DFT results

[CHGNet 0.3.0 (machine-learned potential)] Ta2O5 (Pmmn), -0.5% biaxial strain in the (001) plane: energy relative to the unstrained cell = 1.071 meV/atom, mean in-plane stress, positive in tension = -2.349 GPa
[r2SCAN] hexagonal BaH₂: volume = 17 Å³ per atom [experiment: BaH2 (Pnma): volume = 18.54 Å³/atom (diffraction)]
[PBEsol] FePd3B4 (Pm): volume = 10 Å³ per atom
[optB88-vdW] ordered SnS₀.₅Te₀.₂₅Se₀.₂₅ (Pm): hole mass (harmonic mean over directions) = 0.608 m_e
[PBEsol] BaTiS3 (R3m): volume = 22 Å³ per atom [experiment: BaTiS3 (P63/mmc): volume = 22.92 Å³/atom (diffraction)]
[MS2] Al₆O₁₂W (R3̄) (remark: doubtful: it includes the strain energy of another functional's geometry): energy of formation = -2.7 eV per atom
[PBEsol] Ag₅Ge₂ (R3̄m): density of states within about 0.2 eV of the Fermi level = 0.316 states/eV per atom
[PBEsol] O₆Pb₂SnTi (P2₁/c) (remark: doubtful): mean electron mass = 0.69 electron masses
[PBE] Cu₂Se₄SnZn (Fmm2): theoretical band gap = 0.0 eV [experiment: Cu2Se4SnZn (kesterite, I-4): band gap = 1.0 eV (approximate value)]
[PET-OMAD-S (machine-learned potential)] alpha-N₄Si₃ (P31c): volume = 11 Å³ per atom [experiment: volume = 10.49 Å³/atom (diffraction)]
[SevenNet-l3i5 (machine-learned potential)] Co₄MnNi₃ (P4̄m2), -1% uniaxial strain along [001]: volume = 11 Å³ per atom
[GFN1-xTB (tight binding)] ordered Sn₀.₅Ge₀.₅ (I4̄m2), +1% biaxial strain in the (110) plane: volume = 20 Å³ per atom
[PBE+D3(BJ)] B₄N₃P (Pmm2): lowest optical phonon at the zone centre (negative if imaginary) = -203.3 cm⁻¹
[PBEsol] CaSrNF (R3m): energy of formation = -2.0 eV per atom
[LDA] As₂MgSi (Pna2₁): volume = 23 Å³ per atom
[GW (G0W0@PBEsol)] tetragonal O₃PbTi (P4mm): theoretical smallest direct gap = 3.976 eV
[MS2] InTiAs2 (P3m1): theoretical band gap = 0.0 eV
[PBEsol] AlAs₂In₂P (Imm2): mean electron mass = 0.05 electron masses
[PBEsol] ordered GaAs₀.₈₇₅P₀.₁₂₅ (P3m1) (remark: without LO-TO splitting): top optical phonon = 359 cm⁻¹
[r2SCAN] SeZn (P3m1), on the lattice of ZnS: mean distance to the nearest neighbour = 2.333 Å, mean distance from the Se site to its 4 nearest neighbours = 2.333 Å
[PBEsol] ordered W₀.₅Mo₀.₅Se₂, sheet, +0.75% uniaxial strain in its plane, at right angles to a shortest lattice vector: electron affinity = 3.7 eV
[PBEsol] O₆Pb₂SnZr (Fm3̄m) (remark: doubtful: it includes the strain energy of another functional's geometry): energy of formation = -2.0 eV per atom
[optB88-vdW] ordered SnS₀.₂₅Se₀.₅Te₀.₂₅ (Pm): energy of formation = -0.4 eV per atom
[PBE] Mn9Zn7Sb8 (Fm-3m): volume = 18 Å³ per atom
[PET-OMat-S (machine-learned potential)] CGePb₂ (P3m1): lowest optical phonon at the zone centre (negative if imaginary) = -27.61 cm⁻¹
[SCAN] AlN₂Y (P4/mmm), on the lattice of ScAlN2 (remark: without LO-TO splitting): top optical phonon = 790 cm⁻¹
[PBEsol] HfTaSi2 (Pmmm): energy of formation = -0.4 eV per atom
[LDA] Cr₂Tl (I4/mmm), -1.5% biaxial strain in the (001) plane: density of states within about 0.2 eV of the Fermi level = 0.935 states/eV per atom, mean Fermi velocity = 2.909 10⁵ m/s
[rev-vdW-DF2] ordered W₀.₂₅Mo₀.₇₅Te₂ (Pmm2), -0.8% biaxial strain in the (010) plane (remark: doubtful): mean electron mass = 0.46 electron masses
[PBEsol] Al₂PtTa (Pmc2₁), -2% uniaxial strain along [001]: longest distance from Ta to its first shell of neighbours = 2.898 Å, mean transverse strain = 0.724 %
[r2SCAN] rutile MoO2 (P42/mnm), at 5 GPa, started as rutile: net moment = 0.7 μB per atom
[PBEsol] ordered Cd₀.₅Hg₀.₅Se (R3m): density = 6.838 g/cm³, mean distance to the nearest neighbour = 2.646 Å, lattice constant a = 4.328 Å, lattice constant c = 42.30 Å, mean distance from the Se site to its 4 nearest neighbours = 2.648 Å